Calculated properties

PBEsol gives Ga on the Mo site (Ga_Mo) in A15 Mo₃Ge (No. 223) (1 in 24) a density of electronic states g(E) within roughly 0.4 eV on either side of the Fermi level of 0.519 states/eV per atom. r²SCAN predicts that TbVO₄ (No. 141) has a mean atomic volume of 13.5 A^3/atom. When it is measured, the volume is 13.58 Å³/atom (diffraction). r²SCAN+D3(BJ) gives ordered SnS₀.₅Se₁.₅ (No. 2) a mean atomic volume of 25.9 A^3/atom. r²SCAN+D3(BJ)-ATM predicts that BaPdLiZn (No. 160) has a density of electronic states g(E) within roughly 0.4 eV on either side of the Fermi level of 0.542 states/eV per atom. LDA gives Te substituting for Se (3-fold site) in Mo3Se4 (R-3) (1 in 16) (remark: doubtful: it includes the strain energy of another functional's geometry) a ΔE_sub of 0.53 eV. N12 gives a neutral Lu interstitial in Fr3LuF6 (I4/m) (30-atom cell, from the pure elements) (remark: doubtful: it includes the strain energy of another functional's geometry) an energy of formation of 4.52 eV. r²SCAN+D3(BJ) predicts that a 2D form of HfNAt (No. 59) (2 layers) has an energy of cleavage of 0.29 J m⁻². r²SCAN gives Co on the Pt site (Co_Pt) in Ba₆PtAs₂ (No. 2) (1 in 4) a ΔE_sub of 3.82 eV. PBEsol predicts that the (010) ordered In₀.₂Ga₀.₂Al₀.₆Sb surface (No. 44) (4.4 Å film) has a calculated band gap E_g of 1.03 eV. r²SCAN gives a neutral native La interstitial (Laᵢ) in Na₂LaYSe₄ (No. 10) (32-atom cell) (remark: doubtful: the moment doesn't fit the electron count, so bands are partly filled on this k-mesh) a calculated maximum gap around the Fermi energy of 1.974 eV and a calculated electronic gap between occupied and empty levels of 0.000 eV. r²SCAN gives Zr₃Sn (No. 59) a theoretical density of 7.263 g/cm³, a mean nearest-neighbor separation of 3.052 Å, an a of 5.141 Å, a length of lattice vector b of 6.108 Å, a c-axis lattice parameter of 5.715 Å and a Zr–neighbour distance averaged over the 12 closest atoms of 3.175 Å. r²SCAN predicts that Mg3La2YZn6In3 (F222) has a theoretical density of 5.923 g/cm³, a mean nearest-neighbor separation of 2.714 Å, an a of 6.197 Å, a length of lattice vector b of 11.37 Å, a c-axis lattice parameter of 18.72 Å and a La–neighbour distance averaged over the 16 closest atoms of 3.473 Å.